* C15 ZrMo2: the RPA on formation and cohesion (on r2SCAN's orbitals) (remark: from hcp Zr) random-phase-approximation (RPA) formation energy -0.13 eV/atom; vs measured: formation enthalpy = -17.4 kJ/mol (powder, high-temperature direct synthesis calorimetry)
* C14 Laves phase KAu2: the RPA on formation and cohesion (on r2SCAN's orbitals) random-phase-approximation (RPA) formation energy -0.26 eV/atom